Simulation summary

Crystal & Symmetry & Case & Theory & Remark & Volume [Å³/atom] & experiment \\
\hline
Al$_{2}$Ti$_{6}$N & P$\bar{3}$m1 & - & DFT-r2SCAN & - & 15 & - \\
SnCrO$_{2}$ & P6$_{3}$/mmc & +1.5% biaxial strain in the (11-20) plane & PET-OMat-S (machine-learned potential) & - & 14 & - \\
GaNiPdTi & F$\bar{4}$3m & - & MACE-MPA-0 (machine-learned potential) & - & 14 & - \\
Ga$_{4}$AsBi$_{3}$ & I$\bar{4}$2m & - & SevenNet-0 (machine-learned potential) & - & 31 & - \\
Si & P2$_{1}$/m & - & DFT-r2SCAN & - & 21 & Si (Fd-3m): volume 20.02 Å³/atom (diffraction) \\
AgPd$_{3}$Zr$_{2}$ & P4mm & - & DFT-r2SCAN & - & 18 & - \\
Ta5Mo & P4/mmm & - & SOGGA & - & 17 & - \\
ordered Ga$_{0.75}$Al$_{0.25}$P$_{0.5}$As$_{0.5}$ & Pmm2 & at 1.5 GPa & DFT-r2SCAN & - & 21 & - \\
L12 GaFe$_{3}$ & - & - & HISS & - & 13 & volume 12.67 Å³/atom (diffraction) \\
MgY2Rh2 & Immm & at 3 GPa & r2SCAN+SOC & - & 20 & - \\
CaCuB & P-6m2 & - & N12 & doubtful: it relaxed to a cell whose proportions differ from the given one's by over 8% & 15 & - \\
Al$_{2}$Cs$_{2}$As$_{2}$S & C2/m & at 2 GPa & WC & - & 27 & - \\